DFT results

Within r2SCAN, SnGaLaSrO6 (P2_1) is found to have a magnetic moment per atom of 0.0 Bohr magnetons per atom.
GaNaSe2 (Pna2_1) was studied in r2SCAN+rVV10, where its ρ_calc equals 4.17 g/cm³, its formation energy ΔE_cp relative to the most competing phases equals 18 meV atom⁻¹ and its cohesive energy E_c equals 3.38 eV/atom.
Hf8TaTlGa2C6Bi2 (R-3m) was studied in r2SCAN+rVV10, where its computed band gap equals 0.0 eV.
V2Mg3O8 (I-4) was studied in r2SCAN+U, where its volume per atom equals 11 A^3/atom.
In31CuP31At (Cm) was studied in r2SCAN+rVV10, where its ρ_calc equals 4.86 g/cm³ and its formation energy ΔE_cp relative to the most competing phases equals 27 meV atom⁻¹.
Within r2SCAN+rVV10, NbBa2O4 (I4/mmm) is found to have a K_0 of 129 GPa.
Within r2SCAN+U, Li2PbW3O12 (P2/c) is found to have a G of 45 GPa and a modulus of elasticity of 118 GPa.
Within r2SCAN, the (001) surface of CeMnGe (P4/nmm) (slab: large) is found to have a ΔE_H* (r2SCAN) of -0.42 eV, a ΔE_N* (r2SCAN) of -0.78 eV and an E_ads(H) − E_ads(N) (r2SCAN) of 0.36 eV.
Ru2PrB2 (Fddd) was studied in r2SCAN, where its formation energy per atom equals -0.6 eV/atom.
FeV3 (Fm-3m) was studied in r2SCAN, where its ρ_calc equals 6.89 g/cm³, its formation energy ΔE_cp relative to the most competing phases equals 23 meV atom⁻¹, its cohesive energy E_c equals 4.73 eV/atom and its DOS at E_F equals 0.66 per eV per atom.
Ca5As3 (P6_3/mcm) was studied in r2SCAN+rVV10, where its volume per atom equals 26 A^3/atom.
Al3BC (R3m) was studied in r2SCAN, where its K_0 equals 150 GPa.
LiBiMg7Sn3O16 (P2) was studied in HSE06, where its computed E_g (direct) equals 3.43 eV.
Cu8As15TeO48 (C2) was studied in r2SCAN (remark: the magnetic order is undecided), where its magnetic moment per atom equals 0.1 Bohr magnetons per atom.
K2Si4O9 (P-421m) was studied in r2SCAN+rVV10, where its volume per atom equals 17 A^3/atom. Measurements on K2Si4O9 (P63/m) find a volume of 12.00 Å³/atom (diffraction).
Within r2SCAN+D4, La4SeSI4 (R-3m) is found to have a ρ_calc of 5.50 g/cm³, a formation energy ΔE_cp relative to the most competing phases of 2 meV atom⁻¹ and a DOS at E_F of 0.31 per eV per atom.
Na on the Ca site in rhombohedral UCaO4 was studied in the study of a defect (r2SCAN, against HSE06's band edges), where its defect formation energy E_f (E_F at midgap, most favorable chemical potentials) equals 0.69 eV.
Within r2SCAN, Hf2KN3(112) (I4/mmm) is found to have a surface formation energy of 1.7 J m-2.
V5O4 (C2/m) was studied in r2SCAN, where its maximum local moment m_max equals 1.77 Bohr magnetons and its μ_0M equals 0.00 T.
Within r2SCAN, AlCo4Si3 (Im-3m) is found to have a K_0 of 236 GPa.
Within r2SCAN+rVV10, W2NiLa6O13Cl5 (P-1) is found to have a ρ_calc of 6.63 g/cm³, a formation energy ΔE_cp relative to the most competing phases of 71 meV atom⁻¹ and a cohesive energy E_c of 6.46 eV/atom.
Within HSEsol, Al7Ga8Cu15BiAgTe32 (P-4) is found to have a computed band gap of 1.4 eV.
MgK2GeTe4 (I-42m) was studied in r2SCAN+rVV10, where its formation energy per atom equals -0.9 eV/atom.
Within LDA, a neutral Al vacancy in AlNb3C2 (P-3m1) (Al-rich regime) is found to have a formation enthalpy of -1.1 eV.
Within r2SCAN, the (110) surface of full-Heusler Fe2NbAl (Fm-3m) (no spin) is found to have a surface formation energy of 3.0 J m-2.
Within r2SCAN, a neutral Ni vacancy in Pt3Ni5W4 (P2) is found to have a vacancy-induced change in total magnetic moment of 0.00 Bohr magnetons.
Pd3AuN (Pm-3m) was studied in r2SCAN, where its magnetic moment per atom equals 0.0 Bohr magnetons per atom.
Ti4Ba2O7N (I4/mmm) was studied in r2SCAN, where its ρ_calc equals 5.53 g/cm³, its formation energy ΔE_cp relative to the most competing phases equals 26 meV atom⁻¹, its cohesive energy E_c equals 6.48 eV/atom and its DOS at E_F equals 0.17 per eV per atom.
Within PBEsol, Al2OsLa (Cmcm) is found to have a formation energy per atom of -0.4 eV/atom.
Within HSE06, 1T-HfSe2 (P-3m1) is found to have a computed band gap of 1.2 eV. In experiments on it, the band gap is 1.1 eV.
MgLi6Te4 (R-3m) was studied in r2SCAN+rVV10, where its volume per atom equals 23 A^3/atom.
Within HSE06, SrAl2O4 (P21) is found to have a computed E_g (direct) of 6.09 eV. In the lab, it shows an optical gap of 6.5 eV (onset of fundamental absorption in VUV spectra).